First-principles data

HSE06 gives MgWO4 in P63mc a computed lowest direct bandgap of 6.65 eV, a calculated density of 2.90 g/cm³ and an E_compound − E_competing phases of 14 meV per atom. In experiments on MgWO4 (P2/c), the band gap is 4.95 eV (77 K, excitation threshold of thermally stimulated luminescence) and the density is 6.89 g/cm³.
r²SCAN+rVV10 predicts that HgSnMo2S4 in No. 166 has a volume per atom of 20.2 Å³ per atom.
r²SCAN+rVV10 gives Cd4BeSe5 in No. 82 a heat of formation of -0.76 eV/atom.
r²SCAN+D4 gives YTeI in No. 59 (remark: the crystal is unstable) a decomposition energy for loss of solid I of 1.64 eV per I atom.
r²SCAN predicts that LaPdGe2 in Cmcm has a magnetic moment of 0.00 μB/atom.
the RPA on formation and cohesion (on PBEsol's orbitals) predicts that ScTiRh2 in No. 139 has an atomisation energy per atom within the random phase approximation (RPA) of 5.58 eV/atom.
r²SCAN gives LaAuAl in No. 194 a volume per atom of 24.1 Å³ per atom.
PBE gives LaMn2Si2 in I4/mmm a largest site-resolved magnetic moment of 1.88 μB, a Js of 0.00 T, an abs((N_↑ − N_↓)/(N_↑ + N_↓)) at EF of 0.0 % and an energy of the lowest non-ferromagnetic order relative to the ferromagnetic state of -7 meV per magnetic atom. As measured, LaMn2Si2 (I4/mmm) has an ordered moment of 2.4 μB (for Mn, roughly, the total moment in a canted structure, at 2 K, by neutron diffraction) and a net moment of 0.688 μB/atom (give or take 0.08, the ferromagnetic component of a canted order, at 3 K, by neutron diffraction, on a powder).